## ordered Sc0.8In0.2N (space group Immm)
DFT-PBEsol results
bulk modulus: 206 GPa

## Ba2HfMnO6 (space group Fm-3m)
hybrid DFT (HSE06) results
remark: not the ground state; without LO-TO splitting
highest zone-center phonon frequency: 769 cm-1

## NbCr2C2N (space group Amm2)
PBEsol+DMFT results
largest lasting moment of a d shell in the paramagnet: 0.094 μB
largest instantaneous moment of a d shell: 1.865 μB
mass enhancement of the quasiparticles: 1.207

## Au2 Eu1 P2 Sr1 (space group Imm2), on the lattice of SrCaAu2P2
DFT-PBEsol results
mean distance to the nearest neighbour: 2.687 Å
mean distance from the Eu site to its 12 nearest neighbours: 3.189 Å

## Al2 C1 N1 O1 Sc1 (space group R-3m)
DFT (r2SCAN) results
lattice constant a: 3.226 Å
lattice constant c: 44.40 Å
density: 3.508 g/cm³
mean distance to the nearest neighbour: 1.968 Å
shortest distance from O to its first shell of neighbours: 1.856 Å
longest distance from O to its first shell of neighbours: 1.856 Å

## rock-salt CsBr
PET-OMAD-S (machine-learned potential) results
elastic Debye temperature: 111.4 K
measured: CsBr (Pm-3m): Debye temperature 149 K (from elastic constants, ultrasonic elastic constants at low temperature)

## C2 N2 Ta1 Ti3 (space group P3m1), on the lattice of TaMo3C2N2
DFT-PBEsol results
mean distance to the nearest neighbour: 2.178 Å
mean distance from the Ti site to its 6 nearest neighbours: 2.171 Å

## Lu3 Mg1 Y2 (space group P4/mmm)
DFT (r2SCAN) results
volume: 30 Å³/atom

## Al3 Au2 Hf1 Ir1 Ti2 (space group Amm2)
DFT (r2SCAN) results
formation energy: -0.7 eV/atom

## In3 S6 Sc2 Y1 (space group C2/m)
DFT-PBEsol results
remark: without LO-TO splitting
highest zone-center phonon frequency: 292 cm-1

## Ca1 Ga1 H5 (space group P21), +2% biaxial strain in the (001) plane
DFT (LDA) results
volume: 10 Å³/atom

## Ca1 Si1 Sr1 (space group F-43m)
PET-OMat-S (machine-learned potential) results
volume: 34 Å³/atom
measured: Ca1 Si1 Sr1 (Pnma): volume 30.63 Å³/atom (diffraction)

## O4 Sc1 Ta1 (space group I41md), on the lattice of IrTaO4
DFT (r2SCAN) results
remark: without LO-TO splitting
highest zone-center phonon frequency: 883 cm-1

## Ge1 Ta1 W1 (space group P4/nmm)
BEEF-vdW results
density of states within about 0.2 eV of the Fermi level: 0.690 states/eV per atom

## kagome FeGe
DFT (r2SCAN) results
density of states within about 0.2 eV of the Fermi level: 0.522 states/eV per atom
spin polarisation near the Fermi level: 2.56 %
largest spin moment on one atom: 2.376 μB
measured: ordered moment 1.67 μB (hexagonal, for Fe, 4.2 K)

## Al1 Bi1 O2 (space group C2/m)
TM results
density of states within about 0.4 eV of the Fermi level: 0.141 states/eV per atom